rSCAN run on K2BeGeTe4 (No. 82), +2% (001) biaxial strain finished: volume = 34.2 Å³ per atom
DFT (r2SCAN) run on B7AlN4P4 (No. 156) finished: density of states within about 0.4 eV of the Fermi level = 0.023 states/eV per atom
hybrid DFT (HSE06) run on Na2SrGeI6 (No. 146), in the unit cell of Na2SrSnI6 finished: calculated smallest direct gap = 3.808 eV
hybrid DFT (HSE06) run on HfSiO4 (P63mc), on the lattice of TiSiO4 finished: calculated smallest direct gap = 6.460 eV
SOGGA run on Nb4CN2 (No. 119) finished: density of states within about 0.2 eV of the Fermi level = 0.460 states/eV per atom
MACE-MPA-0 (machine-learned potential) run on SrNi3ZnAl (No. 10) finished: lowest optical phonon at the zone centre (negative if imaginary) = 99.72 cm⁻¹
DFT (r2SCAN) run on ordered Hf0.5Ti0.5C (No. 59) finished: phonon-limited resistivity at 300 K = 15.6 μΩ cm
DFT-PBEsol run on ordered LuTa0.5Nb0.5Se4 (No. 3) finished: volume = 23.5 Å³ per atom
r2SCAN+rVV10 run on ZnAl2SnO6 (No. 164) (remark: doubtful: it includes the strain energy of another functional's geometry) finished: formation energy = -2.44 eV per atom
DFT-PBEsol run on Mg2V2O7 (No. 2), +1.6% strain along [100], no Poisson relaxation finished: static dielectric constant = 13.1; vs experimental value: unstrained Mg2V2O7 (P-1): static permittivity 10.5 (polycrystal, microwave dielectric measurement)
rVV10 run on ordered Ga0.625Al0.375Te0.125Se0.875 (No. 156), -1.5% (0001) biaxial strain finished: lowest optical phonon at the zone centre (negative if imaginary) = 12.29 cm⁻¹
DFT (r2SCAN) run on TiSiO4 (Cmmm) (remark: without LO-TO splitting) finished: highest zone-center phonon = 874 cm⁻¹
HISS run on ordered In0.8Ga0.2P0.6Sb0.4 (No. 160) finished: calculated band gap = 0.00 eV
HISS run on SrMn2C2 (No. 139) finished: magnetic moment = 0.93 μB per atom
DFT (r2SCAN) run on KBrCl2 (No. 166) finished: formation energy = -1.22 eV per atom
PET-MAD-S 1.6 (machine-learned potential) run on InGaAl2Sb2As2 (Cm), +2.4% uniaxial strain along [010] finished: energy relative to the unstrained cell = 3.561 meV/atom, uniaxial stress, positive in tension = 1.751 GPa
r2SCAN+SOC run on YAgCu (No. 107) finished: density of states within about 0.2 eV of the Fermi level = 0.390 states/eV per atom, mean Fermi velocity = 5.945 10⁵ m/s
DFT (r2SCAN) run on Na6Al2As3P (Cm) finished: highest zone-centre vibration of the computed cell = 386.1 cm⁻¹, energy of mixing from Na3AlAs2 and Na3AlP2 in the Ibam structure = 0.729 meV/atom
DFT (LDA) run on Zr2MoCu (P4/mmm) finished: volume = 16.9 Å³ per atom
MACE-MPA-0 (machine-learned potential) run on ordered Lu2Si1.5Ge0.5O7 (No. 6) finished: lowest optical phonon at the zone centre (negative if imaginary) = 79.68 cm⁻¹
DFT-PBEsol run on Mg2B (No. 164) finished: bulk modulus = 66 GPa
MACE-MPA-0 (machine-learned potential) run on K2SbBr5 (No. 5) (remark: without LO-TO splitting) finished: highest zone-center phonon = 164 cm⁻¹
hybrid DFT (HSE06) run on ScFe4Au (No. 216) finished: lowest optical phonon at the zone centre (negative if imaginary) = 93.62 cm⁻¹
GLLB-SC run on AlBN2 (No. 115), +0.75% (110) biaxial strain finished: calculated smallest direct gap = 5.379 eV
HSE06+BSE run on ordered Sc0.25In0.25Al0.5N (No. 10), +2% (001) biaxial strain finished: refractive index at 589 nm with excitons = 2.701
r2SCAN+D3(BJ) run on 2H-NbS2 (No. 194), +3% strain along [11-20], no Poisson relaxation finished: density of states within about 0.2 eV of the Fermi level = 0.940 states/eV per atom, energy relative to the unstrained cell = 9.895 meV/atom, uniaxial stress, positive in tension = 5.173 GPa
hybrid DFT (HSE06) run on MoAlB4 (P6/mmm), -1.6% uniaxial strain along [1-100] finished: lowest optical phonon at the zone centre (negative if imaginary) = 132.4 cm⁻¹
DFT (r2SCAN) run on CaCl2 (Pbcn) finished: shear modulus (Hill average) = 11.74 GPa, Young's modulus (Hill average) = 31.38 GPa, energy relative to the Pnnm structure = -1.04 meV/atom, Poisson's ratio (Hill average) = 0.336, longitudinal speed of sound in a polycrystal = 4.641 km/s
DFT-PBEsol run on ordered Ga0.25Al0.75N (No. 156) finished: lowest optical phonon at the zone centre (negative if imaginary) = 129.7 cm⁻¹, mean lattice thermal conductivity at 300 K = 147.6 W/(m K), lattice thermal conductivity across the c axis at 300 K = 182.0 W/(m K), lattice thermal conductivity along the c axis at 300 K = 78.72 W/(m K), mean lattice thermal conductivity at 300 K with a single isotope of each element = 153.2 W/(m K)
HISS run on TiGaSi (No. 63) finished: lowest optical phonon at the zone centre (negative if imaginary) = 111.2 cm⁻¹
MACE-MPA-0 (machine-learned potential) run on Na3VS3Se (No. 160) finished: lowest optical phonon at the zone centre (negative if imaginary) = 51.39 cm⁻¹
HSE03 run on LuTeCl (No. 129), in the unit cell of CeTeCl finished: calculated smallest direct gap = 1.376 eV